DFT results

Within hybrid DFT (HSE06), AuScGe [F-43m] (+1.6% uniaxial deformation along [111], cell otherwise fixed) is found to have a calculated band gap of 0.4 eV. Within rMS-RPBEl, NiRhSi<sub>2</sub> [P4mm] is found to have a calculated band gap of 0.0 eV. Au<sub>2</sub>CuLa [I4/mmm] was studied in WC+SOC, where its calculated band gap equals 0.0 eV. CoCaLiH<sub>6</sub> [F-43m] was studied in SCAN0, where its calculated band gap equals 5.7 eV. Within r2SCAN+D3(BJ), CsCl-type LaIn is found to have a calculated band gap of 0.0 eV. Within r2SCAN+SOC, Ga2PAs [P3m1] is found to have a calculated band gap of 1.1 eV. As measured, Ga2PAs (alloy, F-43m) has a band gap of 2.0 eV (300 K). Pt<sub>3</sub>Nb [Pm-3m] was studied in r2SCAN-L, where its calculated band gap equals 0.0 eV. Within hybrid DFT (HSE06), Ru<sub>4</sub>NbMoTi<sub>2</sub> [P4/mmm] is found to have a calculated band gap of 0.0 eV. Within hybrid DFT (HSE06), MnCa<sub>2</sub>N<sub>2</sub> [C2/m] (remark: not the ground state; doubtful) is found to have a calculated band gap of 0.2 eV. Within LDA (VWN), Zn<sub>2</sub>CdSe<sub>3</sub> [Imm2] is found to have a calculated band gap of 0.7 eV. Within evGW0@PBEsol, AlCu<sub>2</sub>BSe<sub>4</sub> [I-4] (+1.5% [001] uniaxial strain) is found to have a calculated band gap of 2.4 eV. AlYSc<sub>3</sub>N<sub>5</sub> [I4mm] was studied in RS-DDH, where its calculated band gap equals 0.9 eV.